First-principles data

SrCaAu2Bi2 (P3m1), 1 + 1 superlattice by optB86b-vdW (remark: doubtful: it includes the strain energy of another functional's geometry) => energy of formation -0.7 eV per atom
K2FeRuO6 (R-3m, #166), superlattice with 2/2 periodicity by r2SCAN => density 4.731 g/cm³, mean distance to the nearest neighbour 2.048 Å, lattice constant a 5.461 Å, lattice constant c 26.99 Å, mean distance from Ru to its 6 nearest neighbours 1.908 Å, mean distance from Fe to its 6 nearest neighbours 1.970 Å
PdPbSe (Pca21) by PBEsol => energy of formation -0.4 eV per atom
Co2FeGa (Fm-3m, #225) by PBEsol => energy of formation -0.2 eV per atom [measured: formation enthalpy -103.2 kJ/mol (powder, 298 K, high-temperature direct synthesis calorimetry)]